Calculated properties

tetragonal NaMnAs (No. 129) / HSE06 hybrid DFT / largest atom-resolved magnetic moment: 4.25 Bohr magnetons / saturation magnetization: 0.00 T; vs observed: ordered moment = 4.01 μB (PbFCl type, for Mn, extrapolated to 0 K)
monoclinic CuFeO(AsO4) (No. 15) / r²SCANh / largest atom-resolved magnetic moment: 4.01 Bohr magnetons / saturation magnetization: 0.00 T / magnetic energy difference ΔE = E_other − E_FM (lowest-energy other order): -48 meV per magnetic atom
orthorhombic Sr2Co2O5 (No. 55) / PBE+U (remark: the magnetic order is undecided) / largest atom-resolved magnetic moment: 1.90 Bohr magnetons / saturation magnetization: 0.00 T / abs((N_↑ − N_↓)/(N_↑ + N_↓)) at E_F: 0.0 % / magnetic energy difference ΔE = E_other − E_FM (lowest-energy other order): -3 meV per magnetic atom; vs observed: SrCoO2.5 (Ima2): ordered moment = 3.12 μB (for Co, give or take 0.13, the larger of two, on the octahedral site, at 10 K, by neutron diffraction, on a powder)
tetragonal Mn2OsPt (No. 139) / DFT (PBE) / largest atom-resolved magnetic moment: 2.78 Bohr magnetons / saturation magnetization: 0.00 T / abs((N_↑ − N_↓)/(N_↑ + N_↓)) at E_F: 0.0 %
cubic CsOsCl6 (No. 216) / r²SCAN+rVV10 / largest atom-resolved magnetic moment: 1.64 Bohr magnetons / saturation magnetization: 0.00 T / magnetic energy difference ΔE = E_other − E_FM (lowest-energy other order): -13 meV per magnetic atom
orthorhombic FeCr2Br6 (No. 58) / r²SCAN+U+rVV10 / largest atom-resolved magnetic moment: 3.59 Bohr magnetons / saturation magnetization: 0.20 T / magnetic energy difference ΔE = E_other − E_FM (lowest-energy other order): -17 meV per magnetic atom
orthorhombic FeCoPt2 (No. 59) / r²SCAN+rVV10 / largest atom-resolved magnetic moment: 3.28 Bohr magnetons / saturation magnetization: 1.25 T / abs((N_↑ − N_↓)/(N_↑ + N_↓)) at E_F: 20 % / magnetic energy difference ΔE = E_other − E_FM (lowest-energy other order): 30 meV per magnetic atom
tetragonal CrPd7Si (No. 129) / r2SCAN meta-GGA / largest atom-resolved magnetic moment: 3.42 Bohr magnetons / saturation magnetization: 0.00 T / abs((N_↑ − N_↓)/(N_↑ + N_↓)) at E_F: 0.0 % / magnetic energy difference ΔE = E_other − E_FM (lowest-energy other order): -402 meV per magnetic atom